{"formula": "TlSe-type InGaSe₂", "sg": "No. 140", "measured": "a = 8.051, c = 6.317 Å (X-ray diffraction)", "xc": "DFT (r2SCAN)", "cell parameter a [Å]": 8.121, "lattice parameter c [Å]": 6.329, "density [g/cm3]": 5.450, "mean nearest-neighbour distance [Å]": 2.616, "minimum distance from Ga to its nearest neighbors [Å]": 2.433, "longest Ga bond length in the first coordination shell [Å]": 2.433}